When Sr$_{2}$PdSiC$_{6}$ (space group P$\bar{6}$m2) (wavelength: 800, thickness: 10) is calculated with PBEsol, from the optical spectrum, the Drude plasma frequency is 3.82 eV. We ran r²SCAN+rVV10 on Rb2AgAs (space group Cmcm) and found that its calculated Kane energy at the minimum direct band gap is 0.21 eV and its calculated offset of the absorption edge above E$_{g}$ is 0.38 eV. When RaBa3Ta2O9 (space group P-3c1) is calculated with HSE06, the calculated E$_{g}$ is 5.05 eV. When tetragonal perovskite SrSnO$_{3}$ is calculated with r2SCAN, the calculated E$_{g}$ is 2.55 eV. In the lab, SrSnO3 (Pnma) shows a band gap of 4.16 eV. We ran r²SCAN+rVV10 on AuSnAs (space group P2$_{1}$3) and found that its calculated E$_{g}$ is 0.00 eV. We ran PBEsol, harmonic on ScCuGe (space group P$\bar{6}$2m) and found that its minimum PBEsol ω$_{opt}$ at Γ (< 0 if imaginary) is 109 cm-1, its GGA-PBEsol frequency of the top Gamma-point phonon excluding the LO shift is 287 cm-1, its PBEsol frequency of the softest cell-doubling mode (negative values denote imaginary modes) is 72 cm-1, its PBEsol frequency of the most unstable phonon mode (negative, or 0 if no mode is unstable) is 0 cm-1, its maximum lattice vibrational frequency at the PBEsol level is 299 cm-1 and its average phonon frequency (PBEsol) is 182 cm-1. When Ag1 Cu1 Lu2 Te4 (space group P-4) is calculated with r²SCAN+rVV10, the lowest zone-center optical phonon frequency is 39 cm-1 and the frequency of the highest phonon mode is 175 cm-1. We ran PBEsol on BaIn$_{6}$ (space group Cmmm) and found that its D$_{calc}$ is 6.79 g/cm^3 and its Fermi-level density of states is 0.47 per eV per atom. We ran r2SCAN on MgSiO$_{3}$ ilmenite and found that its V/N is 8.8 Å^3/atom. Experiment gives it a volume of 8.75 Å³/atom (diffraction). When CdGa$_{2}$I$_{2}$Br$_{6}$ (space group P$\bar{3}$) is calculated with r²SCAN, averaged at 300 K, the average hole effective mass is 18.87 mₑ. When InTiNbN$_{4}$ (space group Ima2) is calculated with r²SCAN, of the electrons alone, at long wavelengths, the n is 3.113 and the birefringence magnitude is 0.105. We ran HSE06 on Cs$_{2}$CuMoCl$_{6}$ (space group Fm$\bar{3}$m) and found that its V/N is 26.5 Å^3/atom. When Cs2Hg3I8 (space group Cm) is calculated with r²SCAN+rVV10, the formation energy is -0.80 eV per atom. We ran a learned potential, on a structure that the potential relaxed and DFT didn't on Os$_{4}$Ir$_{2}$B$_{8}$H (space group P$\bar{3}$m1) and found that its volume of the MLFF-optimized structure without DFT optimization is 9.33 Å^3/atom, its formation energy from a machine-learning potential on its own relaxed structure without DFT relaxation is -0.122 eV per atom and its MLP-predicted formation energy with respect to competing phases for a structure relaxed by the MLP only, without DFT is 58 meV per atom. When Ba$_{3}$Pt$_{2}$Bi$_{2}$I (space group P6$_{3}$/mmc) is calculated with r²SCAN+rVV10, the formation energy is -1.18 eV per atom. When BaCd$_{3}$In$_{2}$ (space group P6/mmm) (wavelength: 633, thickness: 10) is calculated with PBE, from the optical spectrum, the Drude plasma frequency is 5.28 eV. When YCoC$_{2}$ (space group Amm2) is calculated with r2SCAN, the formation energy is -0.38 eV per atom. We ran r²SCAN+D4 on GaGeS (space group R$\bar{3}$m) and found that its minimum splitting between the top two valence bands near the VBM is 0.00 eV, its lowest hole effective mass in any crystal direction is 0.26 mₑ, its energy separation between the highest and second-highest valence bands at the VBM k-point is 0.00 eV and its hole effective mass averaged in the layer plane is 0.26 mₑ. We ran PBEsol on SnOsS (space group Pmn21) and found that its V/N is 17.8 Å^3/atom. We ran r2SCAN on Ca2WO2N2 (space group Imma) and found that its formation energy is -1.96 eV per atom. When SnS (space group P4/nmm) is calculated with r²SCAN+rVV10 (remark: without LO-TO splitting), the top zone-centre optical mode is 269 cm-1. When LiTm2PS2 (space group R3m) (temperature: 300) is calculated with Boltzmann equation in r²SCAN, the average lattice thermal conductivity at 300 K from the Boltzmann transport equation with r2SCAN is 7.23 W/m-K, the lattice thermal conductivity along the least conductive direction at 300 K (r2SCAN) is 2.98 W/m-K, the κ$_{L}$,max/κ$_{L}$,min (r2SCAN, 300 K) is 3.1, the average frequency-normalised phonon broadening at 300 K at the r2SCAN level is 2.0 % and the Wigner coherence term as a fraction of the total lattice thermal conductivity at 300 K (r2SCAN, Boltzmann transport) is 2 %. When Mg$_{2}$WRe$_{2}$O$_{12}$ (space group P2$_{1}$/c) is calculated with r2SCAN, the net spin moment is 0.00 μ_B/atom. When Cs$_{3}$VTe$_{2}$S$_{2}$ (space group Fmm2) is calculated with r²SCAN+rVV10, the lowest zone-center optical phonon frequency is 29 cm-1 and the highest Γ-point phonon frequency including LO–TO splitting is 513 cm-1.